At the PBE0 level, delta-Y2S3 shows a calculated VBM–CBM gap of 3.08 eV. As measured, it has a band gap of 2.58 eV (monoclinic).
At the HSE06+D3 level, Ba2GdInTe5 (#36) shows a calculated VBM–CBM gap of 1.32 eV.
According to revPBE, bismuthinite (Bi2S3) (#62) (remark: it relaxed far from the starting structure; without LO-TO splitting) has a highest optical phonon frequency at Γ of 295 1/cm.
At the PBEsol level, hcp Sc (P63/mmc) shows a cell volume per atom of 23.6 Å3/atom. Measurements on Sc (P63/mmc) find a volume of 24.97 Å³/atom (diffraction).
At the HSE06 level, KAg11V4O16 (#61) shows a cell volume per atom of 15.1 Å3/atom.
According to rVV10, wurtzite CdSe (#186) has a C33 of 73.4 GPa, a C44 of 10.8 GPa and a C66 of 12.0 GPa. In the lab, CdSe (P63mc) shows a C33 of 84.51 GPa (single crystal, 300 K), a C44 of 13.4 GPa and a C66 of 14 GPa (hexagonal, class 6mm).
At the DD-RSH-CAM with spin-orbit coupling level, TlPbI3 (Cmcm) (on the r2SCAN+rVV10 structure) shows a calculated direct gap Eg^dir of 2.41 eV. Measurements on it find a band gap of 2.3 eV.
At the LDA level, EuOs4Sb12 (Im-3) shows a unit-cell parameter a of 9.251 Å. In experiments on it, a = 9.319 Å (X-ray diffraction).
At the rVV10 level, rock-salt YbTe shows a unit-cell parameter a of 6.313 Å. In the lab, it shows a = 6.353 Å (NaCl type).
At the RPBE level, gamma-TiAl (#123) shows a unit-cell parameter a of 2.846 Å and a unit-cell parameter c of 4.104 Å. In the lab, TiAl (tetragonal P4/mmm) shows a = 2.831, c = 4.067 Å (phase in multiphase Ta-doped Ti-Al alloy, XRD Rietveld refinement).
According to rVV10, wurtzite MgTe (#186) has a calculated direct gap Eg^dir of 2.16 eV. When it is measured, the band gap is 3.49 eV (β, wurtzite, direct).
At the OFR2 level, Ti3AlC2 (#194) shows a shear modulus (isotropic average) of 135 GPa, an isotropic Young's modulus of 320 GPa, a polycrystalline Poisson's ratio ν of 0.182, a C11 of 374 GPa, a C12 of 80.1 GPa and a C13 of 73.5 GPa. Measurements on it find a shear modulus of 124 GPa (295 K, pulse-echo ultrasound), a Young's modulus of 297 GPa and a Poisson's ratio of 0.2.
According to G0W0 and the Bethe-Salpeter equation, for the lowest exciton, which may be dark or indirect, β-SrCN2 (on the r2SCAN structure) (remark: estimated for the indirect exciton, with the direct one at 5.12 eV) has a calculated optical energy gap of 4.15 eV.
According to vdW-DF3-opt2, Ti2Ga (P63/mmc) has a net magnetic moment μ of 0.00 μB/atom.
At the PBE+D3 level, orthorhombic Ba2SiO4 (Pnma) shows a ΔHf of -3.09 eV atom⁻¹. As measured, it has a formation enthalpy of -544.8 kcal/mol.
At the vdW-DF2 level, CuNb3O8 (#14) shows a ΔHf of -2.70 eV atom⁻¹.